Simulation summary

We ran r2SCAN meta-GGA on Ag2CdGeTe3Se (Cm) and found that its magnetic moment is 0.00 μB per atom.
When Ra4HfO6 (R-3c) is calculated with r2SCAN meta-GGA, the shear modulus is 35 GPa and the Young's modulus is 91 GPa.
We ran r2SCAN+rVV10 on the CaNbO3 (110) surface (Pnma) and found that its surface energy is 1.58 J/m².
We ran HSE06 hybrid DFT on Ag2CdSiO4 (I-4) and found that its volume is 13.5 Å³ per atom.
When CaAl2O4 (P21/m) is calculated with r2SCAN meta-GGA, the calculated least direct gap is 5.88 eV.
We ran the study of a defect (r2SCAN, against HSE06's band edges) on a mercury substitutional on beryllium (Hg_Be) in Be2SnSiAs4 (I-4) and found that its defect's formation energy in mid-gap, under the growth that favours it is 0.45 eV and its defect's formation energy in mid-gap on its cheapest site, under the growth that favours it is 0.45 eV.
In experiments on NdMn2Si2 (I4/mmm), the volume is 16.73 Å³/atom (diffraction). We ran r2SCAN meta-GGA on NdMn2Si2 (I4/mmm) and found that its volume is 17.8 Å³ per atom.
When La18Mn8SiSb36 (C2) is calculated with r2SCAN meta-GGA, the formation energy is -0.91 eV per atom.
We ran a hydrogen-like model (on r2SCAN's band mass) on interstitial Cu in Ag2HgSiTe4 (I-42m) (remark: a hydrogen-like estimate) and found that its defect's donor level, below the conduction-band bottom is 0.00 eV and its defect's deepest level, from the nearer band edge is 0.00 eV.
When BaY2O4 (Pnma) is calculated with G₀W₀@r2SCAN, the calculated band gap by G0W0 is 5.49 eV.
We ran r2SCAN meta-GGA on Sc2Co5B4 (Pbam) and found that its volume is 9.9 Å³ per atom.
When PbSnTe2 (R-3m) is calculated with the study of doping limits (r2SCAN+rVV10, against HSE06's band edges), the n-type doping limit below the conduction-band bottom is 0.27 eV and the p-type doping limit above the valence-band top is -0.56 eV.
When the ZnV2O6 (010) surface (Pbcn) is calculated with r2SCAN+rVV10, the semilocal electron affinity is 6.23 eV and the semilocal ionisation energy is 8.67 eV.
Measurements on NaFeO2 (Pna21) find a volume of 13.60 Å³/atom (diffraction). When α-NaFeO2 (R-3m) is calculated with r2SCAN+U, the volume is 10.6 Å³ per atom.
When HfTi4N4 (C2/m) is calculated with r2SCAN+rVV10, the density is 7.16 g/cm³, the energy above competing phases is 52 meV/atom, the cohesive energy is 6.89 eV/atom and the states at Fermi level is 0.56 per eV per atom.
When Heusler Cu2HfAl (Fm-3m) is calculated with r2SCAN meta-GGA, the shear modulus is 59 GPa and the Young's modulus is 155 GPa.